crystal & space group & case & theory & remark & result & experimental value \\
\hline
Mo$_6$Ni$_7$ & R$\bar{3}$m, No. 166 & - & LDA & - & density of states within about 0.4 eV of the Fermi level 1.194 states/eV per atom & - \\
MgVPd$_{14}$ & P4/mmm, No. 123 & neutral Mg antisite on the Pd site (site 1 of 5), 32-atom supercell & r2SCAN & - & density of states within about 0.4 eV of the Fermi level 1.074 states/eV per atom; spin polarisation near the Fermi level 18.36 %; net spin moment of the cell 2.8 μB; largest spin moment on one atom 1.779 μB & - \\
fluorite-type platinum dialuminide & Fm$\bar{3}$m, No. 225 & Pt-site Ag, 1 out of 8 & LDA & - & density of states within about 0.4 eV of the Fermi level 0.382 states/eV per atom & - \\
MgAuCu2 & No. 123 & neutral nitrogen in an interstitial position, 32-site supercell & r2SCAN+SOC & - & density of states within about 0.4 eV of the Fermi level 0.310 states/eV per atom & - \\
Sc10Ga3Sb3 & P-62m & neutral Sc-on-Ga antisite, 32-atom cell & PBEsol & - & density of states within about 0.4 eV of the Fermi level 0.929 states/eV per atom & - \\
TiPt$_5$P & P4/mmm, No. 123 & neutral Ti self-interstitial, 28-atom supercell & r2SCAN+D3(BJ)-ATM & - & density of states within about 0.4 eV of the Fermi level 0.791 states/eV per atom & - \\
CaPd6As4 & P-6m2 & Si substituting for As (9-fold site), 1 in 12 & HSE06 & - & density of states within about 0.4 eV of the Fermi level 0.397 states/eV per atom & - \\
La4Te7 & Cmm2 & - & HSE06 & - & density of states within about 0.4 eV of the Fermi level 0.126 states/eV per atom & - \\
CoCu & P3m1 & - & v2-sregTM & - & density of states within about 0.4 eV of the Fermi level 0.649 states/eV per atom; spin polarisation near the Fermi level -51.10 %; largest spin moment on one atom 1.731 μB & - \\
La$_3$Te$_2$S & P$\bar{3}$m1, No. 164 & neutral missing La atom (next to 6 Te), 24-atom supercell & LDA & - & density of states within about 0.4 eV of the Fermi level 0.587 states/eV per atom & - \\
ScZrRuIr & F-43m & Nb substituting for Sc, 1 in 8 & PBEsol & - & density of states within about 0.4 eV of the Fermi level 0.554 states/eV per atom & - \\
PtCu$_6$ & R$\bar{3}$, No. 148 & neutral missing Cu atom, 28-atom supercell & HSE12s & - & density of states within about 0.4 eV of the Fermi level 0.221 states/eV per atom & - \\
Hf$_3$ZrSe$_7$Te & P3m1, No. 156 & - & optB86b-vdW & - & density of states within about 0.4 eV of the Fermi level 0.192 states/eV per atom & - \\
V$_6$IrAu & Pm$\bar{3}$, No. 200 & neutral Ir antisite on the Au site, 32-atom supercell & PBEsol & - & density of states within about 0.4 eV of the Fermi level 1.014 states/eV per atom & - \\
TiMo$_3$ & Cmmm, No. 65 & neutral Ti antisite on the Mo site (next to 6 Mo and 2 Ti), 36-atom supercell & r2SCAN+rVV10 & doubtful: the average over energy may be far from the value at the Fermi level itself, and can even change the other way & density of states within about 0.4 eV of the Fermi level 0.842 states/eV per atom & - \\
ZrW$_2$MoS$_8$ & Cm, No. 8 & neutral missing W atom, 24-atom supercell & HSE03 & doubtful: the average over energy may be far from the value at the Fermi level itself, and can even change the other way & density of states within about 0.4 eV of the Fermi level 0.285 states/eV per atom & - \\
Au$_2$Cu & P$\bar{6}$2m, No. 189 & - & PBEsol & - & density of states within about 0.4 eV of the Fermi level 0.323 states/eV per atom & - \\
Nb$_6$WPd & I4/mmm, No. 139 & - & BEEF-vdW & - & density of states within about 0.4 eV of the Fermi level 0.882 states/eV per atom & - \\
MoMnFeAl & P4mm, No. 99 & Mn-site Cu, 1 out of 8 & vdW-DF-cx & - & density of states within about 0.4 eV of the Fermi level 0.685 states/eV per atom & - \\
Ca2RuIr3Si4 & P-4m2 & neutral Ru interstitial, 40-atom cell & PBEsol & - & density of states within about 0.4 eV of the Fermi level 0.409 states/eV per atom & - \\
TaNiSi & R$\bar{3}$m, No. 166 & Si-site Zn, 1 out of 8 & PBEsol & - & density of states within about 0.4 eV of the Fermi level 0.580 states/eV per atom & - \\
Hf$_2$Ta$_2$Se$_7$Te & Pm, No. 6 & neutral Ta self-interstitial, 24-atom supercell & LDA & - & density of states within about 0.4 eV of the Fermi level 0.384 states/eV per atom & - \\
ZrWN$_2$ & P$\bar{6}$, No. 174 & Zr-site Hf (3-fold site), x_Hf = 11.1% & r2SCAN & - & density of states within about 0.4 eV of the Fermi level 0.154 states/eV per atom & - \\
ZrFe6Ge6 & P6/mmm & - & optPBE-vdW & not the ground state & density of states within about 0.4 eV of the Fermi level 0.998 states/eV per atom; spin polarisation near the Fermi level -40.10 %; largest spin moment on one atom 1.327 μB & ordered moment = 1.96 μB (for Fe, 2 K, powder neutron diffraction) \\
CaLaCd2 & Fm-3m & Sc substituting for Ca, 12.5% Sc & PBEsol & - & density of states within about 0.4 eV of the Fermi level 0.761 states/eV per atom & - \\
HfTa2AlC2 & P63/mmc & - & HSE06 & - & density of states within about 0.4 eV of the Fermi level 0.234 states/eV per atom; shear modulus (Hill average) 161.3 GPa; Young's modulus (Hill average) 388.7 GPa; elastic constant C11 442.1 GPa; elastic constant C12 106.2 GPa; elastic constant C13 125.9 GPa & - \\
Sc2NbB6 & P6/mmm & - & r2SCAN & - & density of states within about 0.4 eV of the Fermi level 0.171 states/eV per atom; shear modulus (Hill average) 239.3 GPa; Young's modulus (Hill average) 533.3 GPa; elastic constant C11 587.5 GPa; elastic constant C12 46.51 GPa; elastic constant C13 96.18 GPa & - \\
Zr$_5$CoSb$_3$ & P6$_3$/mcm, No. 193 & Zr-site Ti (17-fold site), 1 out of 20 & r2SCAN & - & density of states within about 0.4 eV of the Fermi level 0.658 states/eV per atom & - \\
MgPdGa & P$\bar{6}$2m, No. 189 & - & WC & - & density of states within about 0.4 eV of the Fermi level 0.369 states/eV per atom & - \\
Au$_{13}$Cu$_3$ & Amm2, No. 38 & Au-site Pt (site 4 of 7), 1 out of 26 & PBEsol & - & density of states within about 0.4 eV of the Fermi level 0.293 states/eV per atom & - \\
LaPt$_4$Ag & F$\bar{4}$3m, No. 216 & Ag-site Cd, 1 out of 4 & PBEsol & - & density of states within about 0.4 eV of the Fermi level 0.549 states/eV per atom & - \\
Zr$_2$TiSnTe$_8$ & P2/m, No. 10 & Te-site As (next to 1 Sn, 1 Ti and 1 Zr), 1 out of 16 & LDA & - & density of states within about 0.4 eV of the Fermi level 0.481 states/eV per atom & - \\